1. In2BAs3 (P3m1, trigonal), germanium at the boron position, at a (0001) biaxial strain of +3% (ordered structure's axes), site fraction 1/4: GGA-PBE lattice constant a 4.190 Å
2. beta-pyrochlore CsOs2O6: GGA-PBEsol lattice constant a 10.17 Å; vs experiment: a = 10.149 Å (β-pyrochlore)
3. ordered GaTe0.5Se0.5 (Cm, monoclinic), antimony at the tellurium position (site 2 of 3), site fraction 1/9: PBE+D3(BJ) lattice constant a 16.44 Å, lattice constant b 3.977 Å, lattice constant c 10.16 Å, mean distance from the doped site to its 3 nearest neighbours 2.630 Å, change in volume per atom -1.153 %
4. CuI (P3m1), Te substituting for I (site 3 of 6), 1 in 18: PBE+D3(BJ) lattice constant a 4.074 Å, change in volume per atom -0.177 %
5. t-HfO2: GGA-PBEsol lattice constant a 3.570 Å, lattice constant c 5.141 Å, density 10.67 g/cm³, mean distance to the nearest neighbour 2.076 Å, shortest distance between two atoms 2.076 Å; vs experiment: HfO2 (phase not stated): density 10.108 g/cm³ (X-ray diffraction)
6. alumotantite (AlTaO4), tungsten at the tantalum position, site fraction 1/8: r2SCAN meta-GGA lattice constant a 4.469 Å, lattice constant b 11.30 Å, lattice constant c 4.750 Å, mean distance from the doped site to its 6 nearest neighbours 1.986 Å, change in volume per atom -0.160 %
7. delta-MoN (P63mc, hexagonal), vanadium at the molybdenum position (site 2 of 2), site fraction 1/16: r2SCAN meta-GGA lattice constant a 5.725 Å, lattice constant c 5.616 Å, mean distance from the doped site to its 6 nearest neighbours 2.119 Å, change in volume per atom -0.803 %
8. InBNSb (P3m1, trigonal), silicon at the boron position, site fraction 1/9: GGA-PBEsol lattice constant a 3.641 Å, lattice constant c 6.136 Å, mean distance from the doped site to its nearest neighbour 1.765 Å, change in volume per atom 2.769 %
9. GaAlN2 (P3m1), Ge substituting for Al (site 2 of 2), under +1.6% of biaxial strain in the (0001) plane, 1 in 8: GGA-PBEsol lattice constant a 3.197 Å, lattice constant c 10.18 Å, mean distance from the doped site to its 4 nearest neighbours 1.970 Å, change in volume per atom 0.794 %
10. Ga2AlB2P5 (Cm, monoclinic), silicon at the phosphorus position (next to 4 Ga), site fraction 1/15: GGA-PBE lattice constant a 6.253 Å, lattice constant b 3.612 Å, lattice constant c 15.29 Å, mean distance from the doped site to its 4 nearest neighbours 2.327 Å, change in volume per atom 0.141 %
11. ordered HgS0.5Te0.5 (P3m1, trigonal): GGA-PBEsol lattice constant a 4.381 Å, lattice constant c 7.203 Å, density 7.777 g/cm³, mean distance to the nearest neighbour 2.620 Å, mean distance from Hg to its 4 nearest neighbours 2.694 Å
12. InAlAsSb (P3m1): DFT-LDA lattice constant a 4.252 Å, lattice constant c 7.067 Å, density 5.080 g/cm³, mean distance to the nearest neighbour 2.585 Å, shortest distance between two atoms 2.545 Å
13. NbCl4 (C2/m, monoclinic): PBE+D3(BJ) lattice constant a 11.74 Å, lattice constant b 6.796 Å, lattice constant c 8.191 Å; vs experiment: b = 6.838 Å (powder X-ray diffraction, on the paper's own axes)
14. ordered Sn0.25Si0.75 (R3m, rhombohedral), aluminum at the tin position, site fraction 1/7: r2SCAN meta-GGA lattice constant a 4.006 Å, lattice constant c 19.98 Å, mean distance from the doped site to its 4 nearest neighbours 2.428 Å, change in volume per atom -1.486 %
15. Cd5HgS6 (Pm, monoclinic): GGA-PBEsol lattice constant a 7.152 Å, lattice constant b 4.133 Å, lattice constant c 10.12 Å, density 5.303 g/cm³, mean distance to the nearest neighbour 2.527 Å, β of the conventional cell 90.03 °
16. Sr2H2ClBr (P4mm, tetragonal), selenium at the chlorine position, site fraction 1/4: GGA-PBEsol lattice constant a 4.143 Å, lattice constant c 7.001 Å, mean distance from the doped site to its 14 nearest neighbours 3.317 Å, change in volume per atom 0.864 %